Simulation summary

[HSE06 hybrid DFT] LiNbO3-type MgTiO₃ (112̄0) surface (space group #161), O termination above O and O, from the bulk band edges: IP = 8.39 eV
[HSE06 hybrid DFT] TiO2-II (space group Pbcn), (110) surface, ending in O over Ti, from the bulk band edges: IP = 8.35 eV; vs experimental value: TiO2 (P42/mnm): ionisation energy = 8 eV ((110) face)
[HSE06 hybrid DFT] NiCoCr4S8 (space group F-43m), (110) surface, ending in NiCoCr2S4 over 2 S, from the bulk band edges: IP = 6.41 eV
[r2SCAN meta-GGA] Ba₂CuTeO₆ (010) surface (space group #2), Ba termination above O, from the bulk band edges: IP = 4.11 eV
[r²SCAN+rVV10] Pb2(HF2)(PF6)F2 (space group P-1), (111) surface, ending in 3 F over PbF, from the bulk band edges: IP = 8.48 eV
[HSE06 hybrid DFT] CuRuF6 (space group P-1), (010) surface, ending in F over 2 F, from the bulk band edges: IP = 8.79 eV
[HSE06 hybrid DFT] BeCdSn₂P₄ (121) surface (space group #82), half a layer of P termination above Sn, from the bulk band edges: IP = 5.50 eV
[r2SCAN meta-GGA] Cu₂HgSiSe₄ (101) surface (space group #121), half a layer of Hg termination above Se, from the bulk band edges: IP = 4.81 eV
[HSE06 hybrid DFT] trigonal Te (space group P3121), (10-10) surface, ending in Te over Te and Te, from the bulk band edges: IP = 4.87 eV; vs experimental value: Te (P3121): ionisation energy = 4.9 eV (photoemission threshold)
[HSE06 hybrid DFT] AlGeTe3 (space group P-31m), (0001) surface, ending in 3 Te over Ge, from the bulk band edges: IP = 5.70 eV
[HSE06 hybrid DFT] AgIn₂SbTe₂ (116) surface (space group #119), AgIn₂SbTe₂ termination above AgIn₂SbTe₂, from the bulk band edges: IP = 5.14 eV
[r²SCAN+rVV10] Ge₃TeSe₂ (101̄0) surface (space group #156), half a layer of GeSe termination above GeTe, from the bulk band edges: IP = 4.79 eV
[r2SCAN meta-GGA] Zn2GeSiP4 (space group I-4), (110) surface, ending in ZnSiP2 over ZnGeP2, from the bulk band edges: IP = 5.58 eV
[r²SCAN+rVV10] Bi₃InSn₂Se₈ (201̄) surface (space group #12), half a layer of Bi termination above Sn, from the bulk band edges: IP = 4.67 eV
[HSE06 hybrid DFT] Ag₂CdSiTeS₃ (110) surface (space group #8), half a layer of Te termination above Cd, from the bulk band edges: IP = 5.60 eV
[r2SCAN meta-GGA] MgCdSi₂P₄ (001) surface (space group #82), half a layer of P termination above MgSi, from the bulk band edges: IP = 5.96 eV